formula & space group & case & method & average volume per atom [A^3/atom] & measured \\
\hline
Nb$_{2}$TaRh & #123 & - & HSE & 17 & - \\
rubidium hexafluorotantalate(V) & #225 & +1% [111] uniaxial strain & PET-MAD-S 1.6+D3(BJ) (machine-learned potential) & 26 & - \\
V4ZnC2Sb & P-6m2 & - & r2SCAN+SOC & 13 & - \\
Mg$_{4}$Cd$_{2}$TeSe$_{5}$ & #1 & - & GGA-PBEsol & 28 & - \\
lutetium cobalt iridium germanide (LuCoIrGe2) & I-4m2 & - & PET-OMat-S (machine-learned potential) & 17 & - \\
NaSnAs & P63mc & - & PBEsol+D3(BJ) & 26 & - \\
Ti2Cr & Cmcm & -1.5% biaxial strain in the (001) plane & GGA-PBEsol & 14 & - \\
Ga$_{9}$NAs$_{8}$ & #157 & (10$\bar{1}$0)-plane biaxial strain: +0.8% & PET-MAD-S 1.6+D3(BJ) (machine-learned potential) & 21 & - \\
B19 TiAu & - & (100)-plane biaxial strain: -1% & EAM (force field) & 18 & unstrained TiAu (Pm-3m): volume = 17.23 Å³/atom (diffraction) \\
VAg & Pmma & - & vdW-DF & 16 & - \\
ordered Mg$_{0.5}$Zn$_{0.25}$Cd$_{0.25}$Te & #6 & - & GGA-PBEsol & 32 & - \\
FrRbAg2Te2 & P-3m1 & at 1.5 GPa & r²SCAN & 35 & - \\